Compound	Symmetry	System	Functional	Remark	Result	measured
Ti₂CN	Pmm2	+1.6% uniaxial strain along [010], other dimensions held	GFN1-xTB (tight binding)	-	elastic strain energy 3.080 meV/atom; uniaxial stress (tension positive) 5.737 GPa	-
ZnSiO₃ (zinc metasilicate)	C2/m	-	DFT-PBE	-	lowest optical-branch frequency at the BZ center (negative for an imaginary mode) 104.6 cm⁻¹	-
CoPt₃Ge₄	Pm	-1.6% biaxial strain in the (010) plane	MACE-MPA-0 (machine-learned potential)	-	volume 15.7 Å^3/atom	-
CsBa2PBr2	P-6m2	-	DFT (LDA)	-	volume 36.7 Å^3/atom	-
Pb3ZrTi2O9	Pm	-1.5% uniaxial strain along [010], other dimensions held	DFT-PBE	doubtful	hole effective mass (harmonic mean over directions) 0.510 m₀	-
zinc blende iron mononitride	-	at 3 GPa	DFT-r2SCAN	doubtful	volume 9.2 Å^3/atom	FeN (F-43m) at ambient pressure: volume = 9.99 Å³/atom (diffraction)
ordered VGe₀.₅Si₁.₅	C2	-	DFT-PBEsol	-	formation energy per atom -0.45 eV atom⁻¹	-
Sn₂HgSeTe₂	P3m1	-	DFT-PBE	-	DOS within ~0.2 eV of E_F 0.411 states/eV per atom; C11 51.01 GPa; C12 38.58 GPa; C13 32.54 GPa; C33 57.09 GPa; C44 -10.52 GPa	-
Cd2Zn3SeTe4	R3m	at 1 GPa	PET-MAD-S 1.6+D3(BJ) (machine-learned potential)	-	volume 28.7 Å^3/atom	-
Hf4CP3	Pmmm	-	MACE-MPA-0 (machine-learned potential)	-	formation energy per atom -1.13 eV atom⁻¹	-
PbHgSSe	P-6m2	-	DFT-PBE	-	theoretical energy gap 0.00 eV	-
La₃Ti₂FeO₉	P4/mmm	-	DFT-PBEsol	doubtful	magnetic moment per atom 0.08 Bohr magnetons per atom	-
tetragonal cesium superoxide	-	at 2 GPa	DFT-r2SCAN	-	DOS within ~0.2 eV of E_F 2.144 states/eV per atom; ⟨v_F⟩ 0.936 10⁵ m/s	-
LaGaO₃ (lanthanum gallate)	Pm-3m	at 4 GPa	MACE-MPA-0 (machine-learned potential)	-	volume 11.7 Å^3/atom	LaGaO3 (Pnma) at ambient pressure: volume = 11.78 Å³/atom (diffraction)
ordered Ga₀.₅Al₀.₅As	P3m1	-1.5% biaxial strain in the (0001) plane	DFT-PBE	doubtful	effective mass of electrons 0.08 m₀	-
ScGaN2	P4/mmm	-	AM05	-	volume 10.4 Å^3/atom	-
KNaGa₂O₄	C2/m	-	DFT-PBEsol	-	unit-cell edge length a 11.52 Å; unit-cell parameter b 3.028 Å; lattice parameter c 5.264 Å; theoretical density 4.854 g/cc; avg. NN distance r_NN 2.129 Å	-
Ta₃MoO₆	R3	-	DFT (LDA)	-	DOS within ~0.2 eV of E_F 0.565 states/eV per atom	-
Hf₂GeSiO₈	I-4	-0.8% biaxial strain in the (001) plane	DFT-PBEsol	-	theoretical energy gap 4.59 eV	-
VSSe	-	2D form, on the lattice of TiSSe	DFT-HSE06	-	maximum site-projected spin moment 1.285 μB	-
PtNiSi₂	Pmn2₁	-	AM05	-	DOS within ~0.2 eV of E_F 0.270 states/eV per atom	-
rutile-type vanadium(II) fluoride	-	+1% biaxial strain in the (001) plane	DFT-PBE	-	lowest optical-branch frequency at the BZ center (negative for an imaginary mode) 79.52 cm⁻¹	-
LiRh₂As	Fm-3m	-	PET-OMat-S (machine-learned potential)	-	lowest optical-branch frequency at the BZ center (negative for an imaginary mode) 170.7 cm⁻¹	-
ordered Ge₀.₆₂₅Si₀.₃₇₅	Cm	-3% uniaxial strain along [010], other dimensions held	Tersoff (force field)	-	elastic strain energy 10.14 meV/atom; uniaxial stress (tension positive) -5.060 GPa	-
ordered Ta₁.₅Nb₀.₅O₅	Amm2	-	PBEsol0	-	theoretical energy gap 4.75 eV	-
NbRuCo2	P4/mmm	-	LDA (VWN)	-	theoretical energy gap 0.00 eV	-
Ga₃AlAs₂Bi₂	Cm	-	DFT-r2SCAN	doubtful: it includes the strain energy of another functional's geometry	formation energy per atom -0.19 eV atom⁻¹	-
Mg₄SSeTe₂	Amm2	-	PBE0	-	theoretical energy gap 3.35 eV	-
ordered Mg₀.₅Zn₀.₅O	R3m	-	AM05	-	lowest optical-branch frequency at the BZ center (negative for an imaginary mode) 106.6 cm⁻¹	-
ordered Hf₀.₅Zr₀.₅N	P3m1	-	DFT-PBEsol	-	formation energy per atom -1.97 eV atom⁻¹	-
η2-AlCu	-	+3% biaxial strain in the (001) plane, other dimensions held	DFT-r2SCAN	-	DOS within ~0.2 eV of E_F 0.201 states/eV per atom; elastic strain energy 20.39 meV/atom; mean in-plane normal stress in the tension-positive convention 7.628 GPa	-
In₂NAs	R3m	-	DFT (LDA)	-	formation energy per atom 0.03 eV atom⁻¹	-